First-principles data

With DFT-PBE, we obtain for Si2SnGe (space group #25) an arithmetic mean of the Voigt and Reuss shear moduli of 43.12 GPa, a polycrystalline Young's modulus (Hill) of 105.4 GPa and a mixing enthalpy with respect to Pmma SiGe and Pmma SiSn of 13.27 meV atom⁻¹.
Calculations on AlGa2BP4 (space group #111) with DFT (LDA) yield an arithmetic mean of the Voigt and Reuss shear moduli of 62.81 GPa, a polycrystalline Young's modulus (Hill) of 157.4 GPa and a mixing enthalpy with respect to P-43m AlGa3P4 and P-43m AlB3P4 of 56.66 meV atom⁻¹.
Calculations on W14TaMo (space group I-42m) with PET-OMat-S (machine-learned potential) yield an arithmetic mean of the Voigt and Reuss shear moduli of 124.6 GPa, a polycrystalline Young's modulus (Hill) of 324.8 GPa, a maximum zone-centre phonon frequency ω_max of the modelled cell of 262.6 cm-1, a mixing enthalpy with respect to P-4m2 W7Mo and P-4m2 W7Ta of -1.575 meV atom⁻¹ and an isotropic Poisson ratio (VRH) of 0.304.
Calculations on GaAlS3 (space group #12) with PET-MAD-S 1.6 (machine-learned potential) yield an arithmetic mean of the Voigt and Reuss shear moduli of 43.03 GPa, a polycrystalline Young's modulus (Hill) of 109.3 GPa, an isotropic Poisson ratio (VRH) of 0.270, a polycrystalline longitudinal sound velocity of 6.360 km s⁻¹, a vt (polycrystal) of 3.571 km s⁻¹ and a θD^el of 443.5 K.
With EAM (force field), we obtain for L12 AgAu3 (space group Pm-3m) an arithmetic mean of the Voigt and Reuss shear moduli of 32.22 GPa, a polycrystalline Young's modulus (Hill) of 90.43 GPa and a mixing energy relative to Au and Ag in the Fm-3m structure of -3.974 meV atom⁻¹.
With SevenNet-l3i5 (machine-learned potential), we obtain for La9Pd5Pt (space group #1) an arithmetic mean of the Voigt and Reuss shear moduli of 4.34 GPa, a polycrystalline Young's modulus (Hill) of 12.62 GPa, a maximum zone-centre phonon frequency ω_max of the modelled cell of 112.1 cm-1, a mixing enthalpy with respect to R-3 La3Pt2 and R-3 La3Pd2 of -1.425 meV atom⁻¹, an isotropic Poisson ratio (VRH) of 0.453 and a polycrystalline longitudinal sound velocity of 2.558 km s⁻¹.
In the lab, MnFeNi (alloy, Fm-3m) shows a shear modulus of 76.1 GPa (293 K). With MACE-MPA-0 (machine-learned potential), we obtain for MnFeNi (space group #156) an arithmetic mean of the Voigt and Reuss shear moduli of 74.09 GPa, a polycrystalline Young's modulus (Hill) of 186.5 GPa, a C11 of 245.1 GPa, a C12 of 84.87 GPa, a C13 of 49.31 GPa and a C33 of 302.7 GPa.
Measurements on BaSnO3 (Pm-3m) find a shear modulus of 99.9 GPa (cubic, ceramic, 298 K, about 95% dense), a Young's modulus of 244 GPa (cubic, ceramic) and a Poisson's ratio of 0.22 (cubic, ceramic). With SevenNet-0 (machine-learned potential), we obtain for perovskite BaSnO3 an arithmetic mean of the Voigt and Reuss shear moduli of 81.42 GPa, a polycrystalline Young's modulus (Hill) of 203.4 GPa, a C11 of 241.4 GPa, a C12 of 81.91 GPa, a C44 of 82.57 GPa and an isotropic Poisson ratio (VRH) of 0.249.
Calculations on Pt2In3Sn (space group #160) with PET-OMAD-S (machine-learned potential) yield an arithmetic mean of the Voigt and Reuss shear moduli of 27.52 GPa, a polycrystalline Young's modulus (Hill) of 75.56 GPa, a C11 of 136.0 GPa, a C12 of 80.53 GPa, a C13 of 79.60 GPa and a C33 of 139.1 GPa.
With rigid-ion Morse (force field), we obtain for SnGe2O6 (space group #5) an arithmetic mean of the Voigt and Reuss shear moduli of 13.41 GPa, a polycrystalline Young's modulus (Hill) of 26.48 GPa, a maximum zone-centre phonon frequency ω_max of the modelled cell of 1012 cm-1, an isotropic Poisson ratio (VRH) of -0.013, a polycrystalline longitudinal sound velocity of 2.695 km s⁻¹ and a vt (polycrystal) of 1.918 km s⁻¹.
Calculations on Cd2ZnHgSSe3 (space group #6) with DFT-PBEsol yield an arithmetic mean of the Voigt and Reuss shear moduli of 17.30 GPa, a polycrystalline Young's modulus (Hill) of 47.07 GPa, a maximum zone-centre phonon frequency ω_max of the modelled cell of 291.4 cm-1, a mixing enthalpy with respect to Pm Cd2Hg2SSe3 and Pm Cd2Zn2SSe3 of -3.481 meV atom⁻¹, an isotropic Poisson ratio (VRH) of 0.361 and a polycrystalline longitudinal sound velocity of 3.615 km s⁻¹.
With MACE-MPA-0 (machine-learned potential), we obtain for Ta12Ga3Ge (space group #202) an arithmetic mean of the Voigt and Reuss shear moduli of 71.57 GPa, a polycrystalline Young's modulus (Hill) of 179.5 GPa, a maximum zone-centre phonon frequency ω_max of the modelled cell of 106.3 cm-1, a mixing enthalpy with respect to Pm-3n Ta3Ge and Pm-3n Ta3Ga of -1.744 meV atom⁻¹, an isotropic Poisson ratio (VRH) of 0.254 and a polycrystalline longitudinal sound velocity of 3.771 km s⁻¹.